{"formula": "Ca2CuGa", "sg": "Fm-3m, no. 225", "xc": "HSE06", "remark": "without LO-TO splitting", "highest Γ-point phonon frequency [cm-1]": 198}
{"formula": "Al3NPAs", "sg": "P3m1, no. 156", "xc": "PBEsol", "remark": "without LO-TO splitting", "highest Γ-point phonon frequency [cm-1]": 665}
{"formula": "ordered Ge0.5Si1.5C3", "sg": "Cm, no. 8", "case": "at p = 10 GPa", "xc": "PBEsol", "remark": "without LO-TO splitting", "highest Γ-point phonon frequency [cm-1]": 1116}
{"formula": "Pd2AuZn3", "sg": "P4/mmm, no. 123", "case": "(001)-plane biaxial strain: +1.5%, cell clamped out of plane", "xc": "PBEsol", "remark": "without LO-TO splitting", "highest Γ-point phonon frequency [cm-1]": 192}
{"formula": "AuSbTe", "sg": "C2/c, no. 15", "xc": "PBEsol", "remark": "without LO-TO splitting", "highest Γ-point phonon frequency [cm-1]": 162, "measured": "highest zone-centre phonon = 159 cm⁻¹ (micro-Raman)"}
{"formula": "SrSe2", "sg": "C2/c, no. 15", "xc": "PBEsol", "remark": "without LO-TO splitting", "highest Γ-point phonon frequency [cm-1]": 218}
{"formula": "Mn2FeSi", "sg": "F-43m, no. 216", "case": "keeping the Mn2FeGe lattice", "xc": "HSE06", "remark": "doubtful; without LO-TO splitting", "highest Γ-point phonon frequency [cm-1]": 237}
{"formula": "ordered Mg0.25Zn0.75Se0.5Te0.5", "sg": "P3m1, no. 156", "case": "-2.4% isotropic strain within the (0001) plane", "xc": "r2SCAN", "remark": "without LO-TO splitting", "highest Γ-point phonon frequency [cm-1]": 318}
{"formula": "C15 TiCo2", "sg": "Fd-3m, no. 227", "case": "+3% isotropic strain within the (110) plane", "xc": "HSE06", "remark": "without LO-TO splitting", "highest Γ-point phonon frequency [cm-1]": 370}
{"formula": "SrCaAuSb", "sg": "F-43m, no. 216", "xc": "HSE06", "remark": "without LO-TO splitting", "highest Γ-point phonon frequency [cm-1]": 149}
{"formula": "epsilon-InSe", "sg": "P-6m2", "xc": "HSE06+D3", "remark": "without LO-TO splitting", "highest Γ-point phonon frequency [cm-1]": 230, "measured": "highest zone-centre phonon = 226 cm⁻¹ (Raman scattering)"}
{"formula": "K2PtS2", "sg": "Cmc2_1, no. 36", "xc": "r²SCAN+D3(BJ)-ATM", "remark": "without LO-TO splitting", "highest Γ-point phonon frequency [cm-1]": 356}